HSE run on Al2Br6I2Ti [C2/m, no. 12] finished: theoretical direct gap E_g^dir = 2.98 eV, theoretical energy gap including spin-orbit interaction = 2.97 eV
HSE run on B12H12Hg [C2/c, no. 15] finished: theoretical direct gap E_g^dir = 3.56 eV, theoretical energy gap including spin-orbit interaction = 3.56 eV, theoretical direct band gap with SOC = 3.56 eV
r²SCAN+rVV10 run on C12H20AuN3Se [P-1, no. 2] finished: theoretical direct gap E_g^dir = 4.00 eV, theoretical energy gap including spin-orbit interaction = 3.90 eV
r²SCAN run on Ca3MgN6U2 [C2/m, no. 12] finished: theoretical direct gap E_g^dir = 0.81 eV, theoretical energy gap including spin-orbit interaction = 0.66 eV
HSE run on SiO2 (silicon(IV) oxide) [C2/c, no. 15] finished: theoretical direct gap E_g^dir = 7.61 eV, theoretical energy gap including spin-orbit interaction = 7.61 eV [experimental value: SiO2 (P42/mnm): optical gap 8.75 eV (single crystal, 290 K, optical absorption threshold); SiO2 (phase not stated): band gap 9.0 eV (indirect)]
HSE run on Cl7K3V2 [I4/mmm, no. 139] finished: theoretical direct gap E_g^dir = 4.03 eV
HSE run on AlN3SiSr [P21, no. 4] finished: theoretical direct gap E_g^dir = 4.75 eV, theoretical energy gap including spin-orbit interaction = 4.60 eV
HSE run on Ac2CrO6Zn [P4/mmm, no. 123] finished: theoretical direct gap E_g^dir = 1.95 eV, theoretical energy gap including spin-orbit interaction = 1.76 eV
r²SCAN+rVV10 run on ZnHPO4·H2O [P-1] finished: theoretical direct gap E_g^dir = 5.06 eV
HSE run on Cl6HgNpTl2 [R3, no. 146] finished: theoretical direct gap E_g^dir = 2.76 eV
HSE run on MnAl2O4 (manganese(II) aluminate) [Imma, no. 74] finished: theoretical direct gap E_g^dir = 3.14 eV
HSE run on cubic perovskite F3HgRb finished: theoretical direct gap E_g^dir = 5.16 eV, theoretical energy gap including spin-orbit interaction = 2.21 eV, theoretical direct band gap with SOC = 5.13 eV
r²SCAN+rVV10 run on Cl6EuLiTl2 [P21/c, no. 14] finished: theoretical direct gap E_g^dir = 0.22 eV, theoretical energy gap including spin-orbit interaction = 0.20 eV
r²SCAN+U run on Co2F9LiRb3 [P-1, no. 2] finished: theoretical direct gap E_g^dir = 0.07 eV
HSE run on As2CdGeRb [P-1, no. 2] finished: theoretical direct gap E_g^dir = 1.44 eV, theoretical energy gap including spin-orbit interaction = 1.34 eV
HSE run on C10H28Cl4P4Si [P-1, no. 2] finished: theoretical direct gap E_g^dir = 4.60 eV, theoretical energy gap including spin-orbit interaction = 4.53 eV
HSE run on Cr2MnO6Zn [R3, no. 146] finished: theoretical direct gap E_g^dir = 2.91 eV
HSE run on In2Po4Ra [I422, no. 97] finished: theoretical direct gap E_g^dir = 1.42 eV, theoretical energy gap including spin-orbit interaction = 0.23 eV, theoretical direct band gap with SOC = 0.75 eV
r²SCAN+rVV10 run on C13H10CuN2O6 [P-1, no. 2] finished: theoretical direct gap E_g^dir = 2.18 eV
r²SCAN+U run on F5Fe4O3 [Cm, no. 8] finished: theoretical direct gap E_g^dir = 1.11 eV
HSE run on PdF2 (palladium difluoride) [P21/c, no. 14] finished: theoretical direct gap E_g^dir = 2.91 eV, theoretical energy gap including spin-orbit interaction = 2.80 eV
HSE run on C8H20AgBiI5N [P-1, no. 2] finished: theoretical direct gap E_g^dir = 3.52 eV, theoretical energy gap including spin-orbit interaction = 2.41 eV, theoretical direct band gap with SOC = 2.41 eV
HSE run on Ba2GaInO5 [Imma, no. 74] finished: theoretical direct gap E_g^dir = 2.91 eV, theoretical energy gap including spin-orbit interaction = 2.91 eV
r²SCAN+rVV10 run on Cl8NaRbSc2 [R-3, no. 148] finished: theoretical direct gap E_g^dir = 5.01 eV
HSE run on NbON (niobium(V) oxynitride) [P1, no. 1] finished: theoretical direct gap E_g^dir = 2.75 eV, theoretical energy gap including spin-orbit interaction = 2.60 eV [experimental value: NbON (P21/c): band gap 2.1 eV (film)]
HSE run on Au2F12Mg [C2/c, no. 15] finished: theoretical direct gap E_g^dir = 4.11 eV, theoretical energy gap including spin-orbit interaction = 4.12 eV, theoretical direct band gap with SOC = 4.12 eV
HSE run on Na2Ni3O6 [P-1] finished: theoretical direct gap E_g^dir = 0.22 eV
HSE run on Cd5S4Te [R3m, no. 160] finished: theoretical direct gap E_g^dir = 0.62 eV, theoretical energy gap including spin-orbit interaction = 0.30 eV, theoretical direct band gap with SOC = 0.30 eV [experimental value: CdS0.8Te0.2 (alloy): optical gap 2.0 eV (film, direct allowed transition, Tauc plot); CdS0.8Te0.2 (alloy, wurtzite, P63mc): optical gap 2.0 eV (film, direct allowed transition, optical transmission)]
HSE run on BiCu2LaO2Se2 [P4mm, no. 99] finished: theoretical direct gap E_g^dir = 1.05 eV, theoretical energy gap including spin-orbit interaction = 0.69 eV, theoretical direct band gap with SOC = 0.74 eV
HSE run on GeLu2O5 [Pnma, no. 62] finished: theoretical direct gap E_g^dir = 5.55 eV, theoretical energy gap including spin-orbit interaction = 5.20 eV
HSE run on BaCuH4K [P21/m, no. 11] finished: theoretical direct gap E_g^dir = 3.38 eV, theoretical energy gap including spin-orbit interaction = 3.07 eV
r²SCAN+U run on Al4O11Pu4 [Pm, no. 6] finished: theoretical direct gap E_g^dir = 0.48 eV, theoretical energy gap including spin-orbit interaction = 0.43 eV